{"compound": "trigonal ordered Mg0.5Zn0.5O", "space_group": "P3m1, trigonal", "system": "neutral zinc vacancy defect, 36-atom supercell", "method": "PBE+D3", "net spin magnetization integrated over the cell [μB]": 2, "largest local magnetic moment (spin contribution) [μB]": 0.306}
{"compound": "monoclinic AuSn4", "space_group": "C2/c, monoclinic", "system": "neutral oxygen interstitial defect, 30-atom simulation cell, Au-rich chemical potentials", "method": "DFT (PBEsol)", "defect formation energy [eV]": -1.7}
{"compound": "orthorhombic ordered Sn0.5Si0.5O2", "space_group": "Cmmm, orthorhombic", "system": "(010) facet, 6.5 Å thick layer", "method": "RPBE", "conduction band minimum below the vacuum level [eV]": 5.7}
{"compound": "hcp Ru", "space_group": "P6_3/mmc, hexagonal", "system": "(0001) facet, 6.4 Å thick layer", "measured": "work function = 5.51 eV ((0001) face)", "method": "DFT (PBEsol)", "vacuum work function [eV]": 5.1}
{"compound": "monoclinic O2Zr", "system": "(001) facet, 10.4 Å thick layer", "measured": "O2Zr (phase not stated): electron affinity = 2.5 eV", "method": "DFT (PBEsol)", "conduction band minimum below the vacuum level [eV]": 3.5}
{"compound": "monoclinic ordered Sc0.6Ga0.4N", "space_group": "C2/m, monoclinic", "system": "(100) facet, 4.5 Å thick layer", "method": "PW91", "remark": "doubtful: it includes the strain energy of another functional's geometry", "surface formation energy [J/m^2]": 2.9}
{"compound": "rhombohedral MnO3V", "space_group": "R3c, rhombohedral", "method": "DFT (r2SCAN)", "E_f [eV atom⁻¹]": -2.4}
{"compound": "Cd3SSe2", "space_group": "Cmc21", "method": "DFT (PBE)", "E_f [eV atom⁻¹]": -0.6}
{"compound": "In7P2As5", "space_group": "R3m", "method": "PET-OMat-S (machine-learned potential)", "Hill shear modulus [GPa]": 27.28, "isotropic Young's modulus in the Voigt–Reuss–Hill (VRH) scheme [GPa]": 69.38, "elastic tensor component C11 [GPa]": 92.49, "elastic tensor component C12 [GPa]": 31.95, "elastic tensor component C13 [GPa]": 26.73, "elastic tensor component C33 [GPa]": 100.1}
{"compound": "orthorhombic O3RuSr", "space_group": "Cmcm, orthorhombic", "system": "neutral ruthenium vacancy defect, 30-atom supercell", "method": "DFT-LDA", "D(E) averaged from about 0.4 eV below to about 0.4 eV above EF [states/eV per atom]": 0.679}
{"compound": "Fe6PtAu", "space_group": "P4/mmm", "method": "DFT (PBEsol)", "D(E) averaged from about 0.4 eV below to about 0.4 eV above EF [states/eV per atom]": 1.046, "spin polarisation of the electronic states near the Fermi level [%]": -46.04, "largest local magnetic moment (spin contribution) [μB]": 2.647}
{"compound": "rhombohedral CGe3Si4", "space_group": "R3m, rhombohedral", "method": "revTPSS", "D(E) averaged from about 0.4 eV below to about 0.4 eV above EF [states/eV per atom]": 0.074}
{"compound": "chalcopyrite CdP2Sn", "space_group": "I-42d, tetragonal", "system": "bismuth dopant on a tin site, 1 in every 8 substituted", "method": "DFT (r2SCAN)", "remark": "doubtful", "net spin magnetization integrated over the cell [μB]": 0.111, "largest local magnetic moment (spin contribution) [μB]": 0.012}
{"compound": "NSc", "system": "(110)-oriented film, thickness of about 10 Å, with substitution of the outermost Sc by Ti", "method": "DFT-LDA", "vacuum work function [eV]": 4.0}
{"compound": "orthorhombic Al2Sb2TiZr", "space_group": "F222, orthorhombic", "method": "SevenNet-l3i5 (machine-learned potential)", "compression modulus [GPa]": 116}
{"compound": "orthorhombic ordered NbAs0.5P0.5", "space_group": "Imm2, orthorhombic", "method": "DFT (PBEsol)", "remark": "doubtful", "D(E) averaged from about 0.2 eV below to about 0.2 eV above EF [states/eV per atom]": 0.173}